Simulation summary

PBEsol predicts that Zn3Ga2O6 in R3m (remark: without LO-TO splitting) has a top optical phonon of 662 cm-1.

r²SCAN predicts that K$_{4}$SiGeP$_{4}$ in I222 (uniaxial strain ε = -1% along [001]) (remark: without LO-TO splitting) has a top optical phonon of 448 cm-1.

PET-OMat-S (machine-learned potential) predicts that Rh$_{2}$ZnIn in P4/mmm (ε$_{biax}$ = +2% in the (110) plane) (remark: without LO-TO splitting) has a top optical phonon of 198 cm-1.

LDA predicts that Mg$_{2}$ScAl in P4/mmm (remark: without LO-TO splitting) has a top optical phonon of 304 cm-1.

PET-OMat-S+D3(BJ) (machine-learned potential) predicts that Zn4Sn3GeN8 in P1 (at 10 GPa) (remark: without LO-TO splitting) has a top optical phonon of 733 cm-1.

SevenNet-l3i5 (machine-learned potential) predicts that PbGe$_{2}$Si$_{2}$ in R3m (keeping the SnGe$_{2}$Si$_{2}$ lattice) (remark: without LO-TO splitting) has a top optical phonon of 392 cm-1.

LDA gives lime (CaO) (remark: without LO-TO splitting) a top optical phonon of 291 cm-1. In the lab, CaO (Fm-3m) shows a highest zone-centre phonon of 295 cm⁻¹ (infrared dielectric response).

rVV10 gives 1T-VS$_{2}$ (+2.25% shear, axes [11$\bar{2}$0] and [0001]) (remark: without LO-TO splitting) a top optical phonon of 397 cm-1. When unstrained VS2 (P-3m1) is measured, the highest zone-centre phonon is 390 cm⁻¹ (powder, 5 K, far-infrared absorption in a CsI pellet).

PBEsol predicts that Hg3Mg3S5Te in P3m1 (remark: without LO-TO splitting) has a top optical phonon of 367 cm-1.

PET-MAD-S 1.6 (machine-learned potential) gives CaZnAsH in R-3m (remark: without LO-TO splitting) a top optical phonon of 1243 cm-1.

PBEsol gives Cs$_{2}$SnHgCl$_{6}$ in R$\bar{3}$ (keeping the Cs$_{2}$SnHgBr$_{6}$ lattice) (remark: doubtful; without LO-TO splitting) a top optical phonon of 174 cm-1.

PBEsol gives BeAg2SnTe4 in I-42m (+1.5% shear strain between [100] and [001]) (remark: without LO-TO splitting) a top optical phonon of 462 cm-1.

PBEsol predicts that Mg$_{2}$CdZnSe$_{4}$ in R3m (remark: without LO-TO splitting) has a top optical phonon of 316 cm-1.

PBEsol predicts that Ba$_{2}$TiSnO$_{6}$ in Fm$\bar{3}$m (3 GPa) (remark: without LO-TO splitting) has a top optical phonon of 772 cm-1.

MACE-MPA-0 (machine-learned potential) predicts that BaAg2Sn3 in P6/mmm (remark: without LO-TO splitting) has a top optical phonon of 119 cm-1.

rVV10 gives P in P2/m (+1% uniaxial strain along [010]) (remark: without LO-TO splitting) a top optical phonon of 443 cm-1. In experiments on unstrained P (orthorhombic A17 black phosphorus, Cmce), the highest zone-centre phonon is 467 cm⁻¹ (Raman).